Simulation summary

Within HSE06, the (100) surface of Al2BP2As (I-4m2) (9.1 Å film) is found to have a calculated band gap of 0.57 eV.
A (10-10)-oriented surface of hexagonal TaWCo₄ (P6₃mc) (4.0 Å film) was studied in r2SCAN, where its calculated band gap equals 0.00 eV.
In experiments on GeS (Pnma), the band gap is 1.6 eV (nanostructure, 60 layers, absorption edge). Within LDA (VWN), a nanosheet of trigonal germanium(II) sulfide (GeS) (P3m1) (3 layers) is found to have a calculated band gap of 0.31 eV.
Within HISS+SOC, a (11-20)-oriented surface of trigonal LaAlWO₆ (P312) (10.1 Å film) is found to have a calculated band gap of 5.05 eV.
A (101)-oriented surface of tetragonal Ta₂NbO₆ (P4₂/mnm) (8.6 Å film) was studied in r2SCAN+D3(BJ), where its calculated band gap equals 0.35 eV.
Within r2SCAN, monoclinic Rb₂WClI₃Br₂ (Cm) is found to have a calculated band gap of 0.00 eV.
Within BLYP, hexagonal Au₂SnBi (P-6m2) is found to have a calculated band gap of 0.00 eV.
Within PBEsol, a (010)-oriented surface of monoclinic CuBSSe (Cc) (10.8 Å film) is found to have a calculated band gap of 1.14 eV.
Within HSE06, a (11-20)-oriented surface of trigonal ScPbIO₆ (P312) (10.7 Å film) is found to have a calculated band gap of 3.50 eV.
Within PBE0, monoclinic La₄PbGeI₄ (C2/m) is found to have a calculated band gap of 1.12 eV.
Within HSE12, a (010)-oriented surface of orthorhombic Ti₃ZnAl (Cmcm) (10.3 Å film) is found to have a calculated band gap of 0.00 eV.
As measured, PtGe (Pnma) has a band gap of 0 eV (B31, a metal, no gap). MnP-type platinum monogermanide (Pnma) was studied in HSE06, where its calculated band gap equals 0.00 eV.
trigonal Sr₃ZnTaNbO₉ (P3m1) was studied in HSEsol, where its calculated band gap equals 4.58 eV.
Within HSEsol, a sheet of CrSeI (Pmmn) (3 layers) is found to have a calculated band gap of 0.90 eV.
Within r2SCAN+rVV10, the (110) surface of NiAlGe (F-43m) (3.9 Å film) is found to have a calculated band gap of 0.00 eV.
Within r2SCAN, a (10-10)-oriented surface of hexagonal CaPtGe (P-62m) (6.1 Å film) is found to have a calculated band gap of 0.00 eV.
A (001)-oriented surface of monoclinic In₂ZrCl₆ (C2/m) (17.2 Å film) was studied in HSE06, where its calculated band gap equals 3.35 eV.
Measurements on GaP0.40Sb0.60 (alloy, zinc blende, F-43m) find a band gap of 1.04 eV (film, 300 K, spectroscopic ellipsometry). Within HSEsol, a (100)-oriented surface of orthorhombic Ga₅P₂Sb₃ (Imm2) (8.3 Å film) is found to have a calculated band gap of 1.41 eV.
Within HSE06, a (110)-oriented surface of tetragonal Nb₅Ru₃ (P4/mmm) (6.7 Å film) is found to have a calculated band gap of 0.00 eV.
monoclinic YSc₃Al₄O₁₂ (Pm) was studied in HSE06, where its calculated band gap equals 6.48 eV.
In4GeSb2Se (Fmm2) was studied in HSE06, where its calculated band gap equals 0.21 eV.
Within HSE06, Cs4SnPb3Br12 (I4/m) is found to have a calculated band gap of 2.13 eV.
Within TASK, a (111)-oriented surface of cubic Rb₂PoBr₆ (Fm-3m) (18.7 Å film) is found to have a calculated band gap of 3.65 eV.
Within PBEsol, a (010)-oriented surface of monoclinic lithium metatitanate (Li₂TiO₃) (C2/c) (12.8 Å film) is found to have a calculated band gap of 1.92 eV.
orthorhombic TiV₂WN₂ (Imm2) was studied in HSE12, where its calculated band gap equals 0.00 eV.
Within r2SCAN+rVV10, monoclinic Mn₃FeB₂C₂ (Pm) is found to have a calculated band gap of 0.00 eV.
Within HSE12s, the (110) surface of Ir4CoAl5 (P4/mmm) (8.4 Å film) is found to have a calculated band gap of 0.00 eV.
Within LDA, a (100)-oriented surface of monoclinic PdTe₅ (P2/m) (20.3 Å film) is found to have a calculated band gap of 0.00 eV.
A (001)-oriented surface of monoclinic Ni₂PtF₈ (C2/m) (12.5 Å film) was studied in PBEsol+DMFT (remark: not the ground state), where its calculated band gap equals 2.83 eV.
A (001)-oriented surface of tetragonal Cr₃Mn₄ (I4/mmm) (9.7 Å film) was studied in r2SCAN+rVV10, where its calculated band gap equals 0.00 eV.
Within LDA+SOC, tetragonal Cu₂CrS₄ (P-42m) is found to have a calculated band gap of 0.18 eV.
orthorhombic PbAt₂ (Cmc2₁) was studied in LDA, where its calculated band gap equals 1.38 eV.